Computed values

compound & space group & system & method & remark & cell volume per atom [Å³ per atom] & observed \\
\hline
PdBi & P63/mmc & - & CHGNet 0.3.0 (machine-learned potential) & - & 23 & volume = 22.04 Å³/atom (diffraction) \\
wurtzite gallium phosphide & P6$_{3}$mc & +2% biaxial strain in the (10-10) plane & CHGNet 0.3.0 (machine-learned potential) & - & 21 & unstrained GaP (F-43m): volume = 20.24 Å³/atom (diffraction) \\
O3-sodium cobalt oxide & R$\bar{3}$m & -3% uniaxial strain along [0001] & DFT (LDA) & - & 9 & - \\
PbGe & F-43m & +0.8% uniaxial strain along [111] & PET-OMAD-S (machine-learned potential) & - & 32 & - \\
Ge$_{5}$SSe$_{2}$Te$_{2}$ & Cm & -1.5% biaxial strain in the (001) plane & PET-OMAD-S (machine-learned potential) & - & 23 & - \\
Ru$_{2}$Nb$_{3}$N$_{5}$ & R$\bar{3}$m & - & PET-OMat-S (machine-learned potential) & - & 10 & - \\
Ag$_{3}$Cu$_{3}$Sn$_{2}$ & Pmm2 & -3% biaxial strain in the (001) plane & PET-OMat-S (machine-learned potential) & - & 17 & - \\
ReNi$_{2}$Si & Fm$\bar{3}$m & - & optB86b-vdW & - & 12 & - \\
cubic BaZrO3 & Pm-3m & -2.25% biaxial strain in the (001) plane & CHGNet 0.3.0+D3(BJ) (machine-learned potential) & - & 15 & unstrained BaZrO3 (Pm-3m): volume = 14.73 Å³/atom (diffraction) \\
WMo$_{3}$N$_{4}$ & P3m1 & -0.8% biaxial strain in the (0001) plane & PET-OMat-S (machine-learned potential) & - & 10 & - \\
B2 AuMn & Pm$\bar{3}$m & - & PET-OMat-S (machine-learned potential) & not the ground state & 17 & - \\
AlNbO4 & Cmmm & +1% uniaxial strain along [001] & DFT (r2SCAN) & - & 11 & - \\
Ge$_{3}$Si & Cm & - & DFT (LDA) & - & 21 & - \\
niobium dioxyfluoride (NbO$_{2}$F) & P4/mmm & - & DFT (r2SCAN) & - & 15 & - \\
GeSiO$_{4}$ & C2 & -1.5% uniaxial strain along [001] & rigid-ion Morse (force field) & - & 17 & - \\
NaLiCu2Se2 & P4mm & +3% uniaxial strain along [001] & DFT (PBEsol) & - & 18 & - \\